{"formula": "CuO", "sg": "F-43m", "case": "N substituting for O, 6.25% N", "xc": "PBEsol", "density of states within about 0.4 eV of the Fermi energy [states/eV per atom]": 0.998}
{"formula": "rock-salt PbTe", "sg": "Fm-3m", "case": "(001) surface, 13.1 Å film", "xc": "r2SCAN", "electron affinity [eV]": 3.39, "experiment": "PbTe (Fm-3m): electron affinity = 4.6 eV (photoemission)"}
{"formula": "InGa3N4", "sg": "P3m1", "case": "neutral Ga vacancy (site 3 of 3), 32-atom cell, from the pure elements", "xc": "r2SCAN", "E_f [eV]": 6.72}
{"formula": "ordered Zr0.5Ti0.5Si(010) surface", "sg": "P21/m, monoclinic", "case": "3.7-Å-thick slab", "xc": "PW91", "work function φ [eV]": 4.02}
{"formula": "6H-ZnS", "sg": "P63mc", "xc": "PBE", "average volume per atom [Å^3/atom]": 20.2, "experiment": "ZnS (16-layer polytype, P63mc): volume = 19.78 Å³/atom (diffraction)"}
{"formula": "corundum (Al2O3)", "case": "(0001) surface plane, 4.3-Å-thick slab", "xc": "HSE06@PBE", "ionization energy [eV]": 6.90}
{"formula": "Pt2InAs", "sg": "Pmn21", "xc": "PET-OMAD-S (machine-learned potential)", "formation energy from the elements [eV atom⁻¹]": -0.38}
{"formula": "AgPS3(110) surface", "sg": "C2/m, monoclinic", "case": "22.6-Å-thick slab", "xc": "PBE", "surface energy γ [J/m^2]": 0.05}